Calculated properties

KNdCl4 (P4/nbm) / r²SCAN+rVV10 / volume 27 Å3/atom
zinc germanium phosphide (I-4) / DFT (r2SCAN) / volume 20 Å3/atom [experiment: ZnGeP2 (I-42d): volume 20.05 Å³/atom (diffraction)]
Sr2YFe3O8 (P4/mmm) / r²SCAN+U / volume 12 Å3/atom [experiment: volume 12.52 Å³/atom (diffraction)]
Ni6IrIn (Fm-3m) / DFT (r2SCAN) / volume 12 Å3/atom